DFT results

Hf2SSe3 (P3m1), -3% biaxial strain in the (0001) plane, other dimensions held
functional: DFT-HSE06
calculated band gap: 0.72 eV
experiment: unstrained Hf2SSe3 (alloy, P-3m1): band gap = 1.35 eV (300 K, optical absorption edge)

ordered Cd0.2Hg0.2Zn0.6Se (Imm2, #44), +1% (001) biaxial strain
functional: DFT-r2SCAN
calculated band gap: 0.93 eV

Ag3PSe4 (P-43m, #215)
functional: DFT-HSE06
remark: doubtful
calculated band gap: 0.38 eV

La2PdNiSb2 (P-6m2, #187)
functional: DFT-r2SCAN
calculated band gap: 0.00 eV

Ru4ZnGa5 (P4/mmm, #123)
functional: HISS
calculated band gap: 0.00 eV

NOCl (Pnma, #62), 1 GPa
functional: r²SCANh
calculated band gap: 2.55 eV

YFe2GeP (I4mm, #107), [110] axis strained uniaxially by -1.2%
functional: DFT (LDA)
calculated band gap: 0.00 eV

AlMo5 (Cmmm, #65), -0.75% (010) biaxial strain
functional: DFT-HSE06
calculated band gap: 0.00 eV

NbMo5N3 (P3m1)
functional: HSE12s
calculated band gap: 0.00 eV

MgAg2C2O6 (P-3, #147)
functional: DFT-HSE06
calculated band gap: 3.55 eV

TiSn2PtSe8 (Cm)
functional: DFT-HSE06
calculated band gap: 0.00 eV

CuGaSi2O6 (R3, #146), +1% (0001) biaxial strain
functional: Hartree-Fock
calculated band gap: 12.72 eV

K2SnF6 (Fm-3m), on the lattice of Tl2SnF6
functional: vdW-DF-cx
calculated band gap: 5.65 eV

ordered FeTe0.5Se0.5S (Pm, #6), (100)-plane biaxial strain: +3%, cell clamped out of plane
functional: DFT-HSE06
calculated band gap: 0.47 eV

TaGeSe2 (P63/mmc, #194)
functional: DFT-HSE06
calculated band gap: 0.00 eV

MgAl2O4 spinel (Fd-3m, #227), [111] axis strained uniaxially by -0.75%
functional: DFT-HSE06
calculated band gap: 7.21 eV